Calculated properties

stannite-type Cu2ZnGeTe4 (-3% strain applied along the [110] axis) was studied in DFT (r2SCAN), where its average transverse strain equals 0.870 %.
rock-salt zinc monoselenide was studied in DFT (PBEsol) (remark: without LO-TO splitting), where its highest-frequency Γ mode without LO–TO splitting equals 87 cm^-1. In the lab, ZnSe (zinc blende, F-43m) shows a highest zone-centre phonon of 205 cm⁻¹ (powder, 300 K, Raman scattering).
Within DFT (PBEsol), ordered Sn0.25Ge0.75O2 [Cmmm] is found to have a ΔEf of -1.7 eV per atom.
Na3NbSe4 [I-43m] was studied in DFT-LDA, where its reciprocal of the direction-averaged inverse hole effective mass equals 0.553 mₑ.
Within r2SCAN+D4+SOC, ordered Cs1.5Rb0.5CuP [Pm] is found to have a ΔEf of -0.4 eV per atom.
Within DFT (PBEsol), KNbO2 [R3m] is found to have a stiffness matrix element C13 of 48.50 GPa, a stiffness matrix element C33 of 311.6 GPa, a stiffness matrix element C44 of 61.03 GPa, a VRH Poisson's ratio of 0.249, a polycrystalline P-wave velocity of 7.049 km/s and a vt (polycrystal) of 4.076 km/s.
Within MACE-MPA-0 (machine-learned potential), HfFeIrAl [F-43m] is found to have a Voigt–Reuss–Hill shear modulus of 96.82 GPa, a VRH-averaged elastic modulus E of 246.6 GPa, a stiffness matrix element C11 of 275.9 GPa, a stiffness matrix element C12 of 134.1 GPa, a stiffness matrix element C44 of 119.3 GPa and a VRH Poisson's ratio of 0.273.
PbZnTe2 [P-4m2] was studied in MACE-MPA-0 (machine-learned potential) (remark: without LO-TO splitting), where its highest-frequency Γ mode without LO–TO splitting equals 160 cm^-1.